crystal & space group & system & lab value & theory & remark & result \\
\hline
Ga3ScZn2O8 & R-3m & - & - & HSEsol & - & calculated energy band gap 4.04 eV \\
hexagonal NbSi2 & - & - & band gap 0 eV (a metal, no gap) & r²SCAN+rVV10 & - & calculated energy band gap 0.00 eV \\
ZnMgO2(11-20) & P3m1 & t_film = 4.9 Å & Mg0.5Zn0.5O (alloy): band gap 4.5 eV (film) & DFT-PBEsol & - & calculated energy band gap 2.25 eV \\
Nb2CS2 & - & sheet & - & DFT (r2SCAN) & - & WF 5.72 eV \\
CuAgAs2Te2 & Pmn2_1 & - & - & PET-OMat-S (machine-learned potential) & - & cell volume per atom 27.5 Å^3/atom \\
SnNbS2Se2 & P2/m & - & - & DFT (LDA) & doubtful: the cell's symmetry or starting geometry may have kept it from a lower structure & density of electronic states g(E) within roughly 0.2 eV on either side of the Fermi level 0.473 states/eV per atom \\
AgCaAs(11-20) & P6_3/mmc & t_film = 4.4 Å & - & DFT (r2SCAN) & - & mean NN distance 2.731 Å; geometric slab thickness excluding atomic radii 2.530 Å; separation of the closest pair of atoms 2.604 Å \\
AlAuO2 & R-3m & - & - & MACE-MPA-0 (machine-learned potential) & without LO-TO splitting & highest optical phonon frequency at Γ 601 cm-1 \\
zinc-blende GaP & F-43m & Si substituting for Ga, 25% Si & - & hybrid DFT (HSE06) & doubtful & total magnetization of the cell 0.114 μ_B; maximum site-projected spin moment 0.020 μ_B \\
ZrHf4C5(100) & C2/m & t_film = 9.4 Å & - & DFT-PBEsol & - & density of electronic states g(E) within roughly 0.2 eV on either side of the Fermi level 0.510 states/eV per atom \\
SnGe & Imm2 & - & - & DFT-PBEsol & doubtful & density of electronic states g(E) within roughly 0.2 eV on either side of the Fermi level 0.059 states/eV per atom \\
TiAsTe(100) & Immm & t_film = 3.5 Å & - & DFT-PBEsol & - & WF 4.50 eV \\
In4Te2SeS & Pm & 2D form, 2-layer stack & - & PBE+D3(BJ) & - & mean NN distance 2.670 Å; vertical distance between the top and bottom atoms 14.30 Å; mean interlayer spacing ⟨d⟩ 8.542 Å \\
GaAl3 & P21/m & (100) surface, 19.9 Å film & - & PBEsol+D3(BJ) & doubtful: it includes the strain energy of another functional's geometry & surface energy 1.26 J/m² \\
Ag3Sb & Pmm2 & point defect Zn_Ag (site 3 of 3), Zn doping level: 4.17% & - & DFT (r2SCAN) & - & cell parameter a 3.287 Å; cell length b 4.651 Å; length of lattice vector c 5.146 Å; average of the 12 shortest interatomic distances from the doping site 3.002 Å; change in average atomic volume -0.119 % \\
half-Heusler SnPtTi & - & substitutional vanadium on the Ti site, substitution level 1/8 & - & DFT-PBEsol & - & total magnetization of the cell 1 μ_B; maximum site-projected spin moment 1.295 μ_B \\
Ga4P2AsSb(11-20) & R3m & t_film = 4.0 Å & - & DFT (r2SCAN) & - & electron affinity χ 3.62 eV \\
AlCu & P-6m2 & - & - & DFT-PBEsol & - & density of electronic states g(E) within roughly 0.2 eV on either side of the Fermi level 0.232 states/eV per atom; mean magnitude of the group velocity on the Fermi surface 8.574 10⁵ m/s \\
YLiSe2 & R-3m & - & - & mBJ & - & calculated maximum bandgap in the neighbourhood of the Fermi energy 2.161 eV; calculated energy separation between the highest filled and lowest empty states 2.161 eV \\
ZrCaO3 & P3m1 & point defect Hf_Zr, ε_biaxial = +2%, strain plane (0001) in the ordered-cell basis, doping level 1/6 & - & DFT-PBEsol & doubtful: it includes the strain energy of another functional's geometry & ΔE_sub 0.09 eV \\
Ni3CoFe3 & Imm2 & - & - & MEAM (force field) & - & K_0 184 GPa \\
HfSnO4 & Cmmm & neutral Sn-on-Hf antisite, 24-atom cell, from the pure elements & - & LAK & doubtful: it includes the strain energy of another functional's geometry & E_form 5.96 eV \\
CrMoW2N4 & P3m1 & neutral point defect V_W (site 1 of 2), 32-atom supercell & - & DFT-PBE & doubtful & mean radial shift ⟨Δr⟩ of the defect's first neighbours (negative if inward) 0.039 Å; largest displacement of a host atom 0.220 Å \\
Nb(110) & Im-3m & t_film = 4.7 Å & work function 4.33 eV ((110) face, photoelectric) & DFT (r2SCAN) & - & WF 4.48 eV \\
GeSi3O8 & Cmmm & point defect Sb_Si (site 2 of 2), Sb doping level: 8.33% & - & DFT-PBEsol & - & cell parameter a 6.053 Å; cell length b 6.133 Å; length of lattice vector c 5.557 Å; average of the 6 shortest interatomic distances from the doping site 2.034 Å; change in average atomic volume 4.300 % \\
WMo & Imma & - & - & DFT-PBE & - & cell volume per atom 15.9 Å^3/atom \\
BiSbTe3 & - & 2D form & - & DFT-PBEsol & - & electron affinity χ 4.42 eV \\
zinc-blende AlAs & F-43m & - & volume 22.67 Å³/atom (diffraction) & SCAN & - & cell volume per atom 22.8 Å^3/atom \\
Hf2PS2Cl & Pm & 2D form, 2-layer stack & - & HSE06@PBE & doubtful & ionization potential (IP) 5.79 eV \\
CsRbSnI6 & F-43m & Hf substituting for Sn, 1 in 4 & - & DFT-PBEsol & - & ΔE_sub -3.01 eV \\
Pt2YSi2(100) & P4/nmm & t_film = 8.4 Å & - & DFT-PBE & - & WF 4.29 eV \\
HfSTe & P3m1 & sheet, 3 layers & - & rev-vdW-DF2 & - & density of electronic states g(E) within roughly 0.2 eV on either side of the Fermi level 0.164 states/eV per atom \\